Task: estimate the r2SCAN meta-GGA result for LaYO4 in P1.
Answer: CBM effective mass 0.69 m₀

Q: What does DFT (PBEsol) give for lanthanum orthoniobate in No. 13?
A: The V/N is 13.5 Å3/atom.
Experiment gives LaNbO4 (C2/c) a volume of 13.95 Å³/atom (diffraction).

Q: What does HSE06+D3(BJ) give for AuSbS2 in No. 62 (remark: without LO-TO splitting)?
A: The highest optical phonon frequency at Γ is 353 cm⁻¹.

Task: estimate the PET-OMat-S (machine-learned potential) result for the hafnium carbide Hf2C in No. 162 (using the Ta2C cell parameters).
Answer: lowest Γ-point phonon frequency excluding acoustic modes (imaginary reported as negative) 116.9 cm⁻¹

Q: What does HSE06 hybrid DFT give for Ba2IrNiO6 in Fm-3m (+3% biaxial strain in the (001) plane, other dimensions held)?
A: The lowest Γ-point phonon frequency excluding acoustic modes (imaginary reported as negative) is 100.7 cm⁻¹.

Q: What does EAM (force field) give for intermetallic Au4Ag3 in No. 139?
A: The elastic constant C44 is 46.06 GPa, the ν (Hill average) is 0.386, the polycrystalline longitudinal elastic wave velocity vl is 3.261 km s⁻¹, the vt (polycrystal) is 1.408 km s⁻¹ and the θD from the mean sound velocity is 184.5 K.

Q: What does r2SCAN meta-GGA give for intermetallic Ba2RhCu2 in No. 166?
A: The density of electronic states g(E) within roughly 0.2 eV on either side of the Fermi level is 0.728 states/eV per atom, the Drude ħω_p (rms average over x, y and z) is 2.996 eV, the in-plane Drude plasma frequency is 2.944 eV, the c-axis Drude plasma frequency is 3.098 eV, the bulk resistivity × MFP, directional mean is 21.97 10⁻¹⁶ Ω m² and the ρ0λ within the basal plane is 23.89 10⁻¹⁶ Ω m².

Q: What does MACE-MPA-0 (machine-learned potential) give for CuAu2AsTe4 in No. 121?
A: The V/N is 30.3 Å3/atom.

Task: estimate the r2SCAN meta-GGA result for the tantalum nickel silicide Ta2NiSi2 in No. 71.
Answer: lowest Γ-point phonon frequency excluding acoustic modes (imaginary reported as negative) 90.61 cm⁻¹

Q: What does MS-B86bl give for YTiInAl in P4mm (remark: not the ground state)?
A: The density of electronic states g(E) within roughly 0.2 eV on either side of the Fermi level is 0.496 states/eV per atom, the average Fermi velocity is 3.435 10⁵ m/s, the spin polarization P close to the Fermi level is 4.63 % and the largest local magnetic moment (spin contribution) is 1.023 μB.

Q: What does HSE06 hybrid DFT give for the thorium osmium hydride ThOsH6 in No. 166 ((10-10) plane strained biaxially by +2%)?
A: The calculated direct band gap is 3.623 eV.

Task: estimate the rVV10 result for the magnesium lead bromide MgPbBr4 in No. 10.
Answer: V/N 31.2 Å3/atom

Task: estimate the HISS result for CrB-type nickel monoboride (-4.5% [010] uniaxial strain, lateral dimensions fixed).
Answer: lowest Γ-point phonon frequency excluding acoustic modes (imaginary reported as negative) 231.1 cm⁻¹

Task: estimate the PET-MAD-S 1.6 (machine-learned potential) result for intermetallic Y3LuCo4 in No. 8 (P = 5 GPa).
Answer: lowest Γ-point phonon frequency excluding acoustic modes (imaginary reported as negative) 85.94 cm⁻¹

Task: estimate the HSE06 hybrid DFT result for Hg3ZnSeTe3 in No. 25.
Answer: enthalpy of formation -0.36 eV per atom

Task: estimate the DFT-LDA result for the barium silver arsenide Ba2AgAs in No. 166.
Answer: directionally averaged hole effective mass (harmonic mean) 1.223 m₀, Voigt–Reuss–Hill shear modulus 12.96 GPa, E_Hill 33.57 GPa, elastic constant C11 50.02 GPa and elastic constant C12 16.88 GPa

Task: estimate the vdW-DF3-opt1 result for intermetallic NbRh2Cu in No. 123.
Answer: V/N 13.9 Å3/atom

Task: estimate the MACE-MPA-0 (machine-learned potential) result for lithium scandium oxide in No. 122.
Answer: lowest Γ-point phonon frequency excluding acoustic modes (imaginary reported as negative) 191.3 cm⁻¹

Q: What does HSE06+D3 give for AsOF in No. 2?
A: The V/N is 16.5 Å3/atom.

Task: estimate the HISS result for the vanadium tungsten boride V2WB6 in No. 166.
Answer: V/N 7.9 Å3/atom

Task: estimate the DFT (PBEsol) result for the silver tin iodide AgSnI3 in No. 1.
Answer: enthalpy of formation -0.53 eV per atom

Q: What does PBEsol+DMFT give for W2TiSiC4 in No. 156 ((0001) plane strained biaxially by +2%)?
A: The calculated bandgap is 0.00 eV.

Task: estimate the HSE06 hybrid DFT result for Cs3RbNa2Sb2 in P3m1.
Answer: enthalpy of formation -0.46 eV per atom

Task: estimate the r²SCAN+rVV10 result for intermetallic Ag2Au in No. 63.
Answer: density of electronic states g(E) within roughly 0.2 eV on either side of the Fermi level 0.269 states/eV per atom